{"compound": "Al5Cu", "space_group": "P4/mmm", "method": "DFT (PBEsol)", "volume [Å³/atom]": 15.2}
{"compound": "Sc3LaP4", "space_group": "Cmmm", "method": "MACE-MPA-0 (machine-learned potential)", "volume [Å³/atom]": 20.9}
{"compound": "Hf2ZrSe", "space_group": "Cmcm", "method": "hybrid DFT (HSE06)", "volume [Å³/atom]": 20.2}
{"compound": "TiGeO4", "space_group": "P-421m", "system": "2 + 2 superlattice", "method": "DFT (PBEsol)", "volume [Å³/atom]": 10.0}
{"compound": "CoTi", "space_group": "Pm-3m", "method": "DFT (r2SCAN)", "volume [Å³/atom]": 13.3}
{"compound": "BaHOCl", "space_group": "P63mc", "method": "PBEsol+D3(BJ)", "volume [Å³/atom]": 20.5}
{"compound": "FeZr3Hf3Se2", "space_group": "P31m", "system": "2 + 2 superlattice", "method": "MACE-MPA-0 (machine-learned potential)", "volume [Å³/atom]": 19.2}
{"compound": "PtIrFeCr", "space_group": "Pmm2", "system": "1 + 1 superlattice", "method": "DFT (r2SCAN)", "remark": "not the ground state", "volume [Å³/atom]": 14.1}
{"compound": "CuKC2", "space_group": "P42/mmc", "method": "hybrid DFT (HSE06)", "volume [Å³/atom]": 23.6, "experiment": "volume 22.92 Å³/atom (diffraction)"}
{"compound": "RhNaSe2", "space_group": "R-3m", "method": "BEEF-vdW", "volume [Å³/atom]": 21.1}
{"compound": "Zn2Ru4VNb", "space_group": "P4/mmm", "system": "2 + 2 superlattice", "method": "PET-MAD-S 1.6 (machine-learned potential)", "volume [Å³/atom]": 14.0}
{"compound": "NbS2", "space_group": "R-3m", "method": "r2SCAN+D3(BJ)", "volume [Å³/atom]": 19.7}
{"compound": "ZnAuLa2SiGe", "space_group": "P-6m2", "system": "1 + 1 superlattice", "method": "PET-MAD-S 1.6 (machine-learned potential)", "volume [Å³/atom]": 23.2}
{"compound": "CaCdGa3", "space_group": "I-4m2", "method": "PET-MAD-S 1.6 (machine-learned potential)", "volume [Å³/atom]": 20.9}
{"compound": "AgKRbP", "space_group": "Ama2", "method": "PET-OMat-S (machine-learned potential)", "volume [Å³/atom]": 31.0}
{"compound": "Ba4SbBiO", "space_group": "I4mm", "method": "DFT (r2SCAN)", "volume [Å³/atom]": 37.3}
{"compound": "EuGe2-type barium disilicide", "method": "DFT (r2SCAN)", "volume [Å³/atom]": 25.5, "experiment": "volume 25.20 Å³/atom (diffraction)"}
{"compound": "BiRh2SbS2", "space_group": "P21", "system": "2 + 2 superlattice", "method": "hybrid DFT (HSE06)", "volume [Å³/atom]": 18.7}
{"compound": "V2GaInO8", "space_group": "P-1", "system": "2 + 2 superlattice", "method": "hybrid DFT (HSE06)", "volume [Å³/atom]": 10.9}
{"compound": "chalcopyrite zinc germanium arsenide", "method": "DFT (r2SCAN)", "volume [Å³/atom]": 22.5, "experiment": "volume 22.40 Å³/atom (diffraction)"}
{"compound": "PtZrSi2", "space_group": "Cmcm", "method": "DFT (PBEsol)", "volume [Å³/atom]": 16.2}
{"compound": "NiIrHfSi3", "space_group": "R3m", "method": "DFT (PBEsol)", "volume [Å³/atom]": 15.5}
{"compound": "Pt2Si", "space_group": "I4/mmm", "method": "WC", "volume [Å³/atom]": 15.5, "experiment": "volume 15.49 Å³/atom (diffraction)"}
{"compound": "ZrTiSe2H2Br2", "space_group": "R3m", "system": "2 + 2 superlattice", "method": "rev-vdW-DF2", "volume [Å³/atom]": 17.9}